Simulation summary

| Formula | Space group | System | Method | Remark | Result | experiment |
|---|---|---|---|---|---|---|
| Al1 Bi2 O6 Sc1 | R3, no. 146 | - | PET-OMat-S (machine-learned potential) | without LO-TO splitting | highest phonon wavenumber at q = 0 (without LO–TO splitting) 671 1/cm | - |
| As2 Ca1 Cd2 | P$\bar{3}$m1, no. 164 | - | MACE-MPA-0 (machine-learned potential) | - | volume per atom 25 Å3/atom | volume = 23.99 Å³/atom (diffraction) |
| O9 Ta2 Zn4 | P$\bar{3}$c1, no. 165 | biaxially strained by +2% in the (10$\bar{1}$0) plane | DFT-LDA | - | volume per atom 11 Å3/atom | - |
| Ga1 In2 Sb3 Te9 | - | nanosheet | DFT-LDA | doubtful: the gap is so narrow that the bands may be crossed or inverted | calculated bandgap 0.1 eV | - |
| Cl1 K1 O3 | Pnma, no. 62 | +6.75% [001]/[100] shear strain | DFT (PBE) | - | energy difference ΔE with respect to the unstrained lattice 1.661 meV/atom; shear stress σ$_s$ 0.411 GPa | - |
| Si1 Sn1 | C222, no. 21 | - | DFT-LDA | - | average DOS within approximately ±0.4 eV of the Fermi level 0.404 states/eV per atom | - |
| Pb1 S1 Se1 Sn1 | Pmm2, no. 25 | -4.5% [001] uniaxial strain, lateral dimensions fixed | DFT (PBEsol) | - | energy difference ΔE with respect to the unstrained lattice 13.62 meV/atom; uniaxial stress σ (positive in tension) -3.693 GPa | - |
| dinickel germanide (Ni$_2$Ge) | P6$_3$/mmc, no. 194 | at 4.5 GPa | r2SCAN meta-GGA | - | volume per atom 11 Å3/atom | - |